Simulation summary

PBE0 gives zinc-blende GeC (space group F-43m) a theoretical largest spacing between adjacent energy levels near the Fermi level of 3.138 eV and a theoretical energy of the lowest unoccupied state relative to the highest occupied state of 3.138 eV.
r²SCAN predicts that a neutral Ta vacancy in TiTaCN (space group R3m) (28-atom cell) has a density of states within about 0.4 eV of the Fermi energy of 0.261 states/eV per atom.
PBE predicts that the (001) surface of Fe2Co3 (space group I4/mmm) (14.2 Å film) has a density of states within about 0.2 eV of the Fermi energy of 0.664 states/eV per atom, a spin polarisation in the vicinity of the Fermi level of -56.69 % and a largest atomic spin magnetic moment of 2.701 Bohr magnetons.
In experiments on Ta2O5 (Pmmm), the volume is 12.73 Å³/atom (diffraction). AM05 predicts that Ta2O5 (space group Cmmm) has a volume of 13.8 Å³ per atom.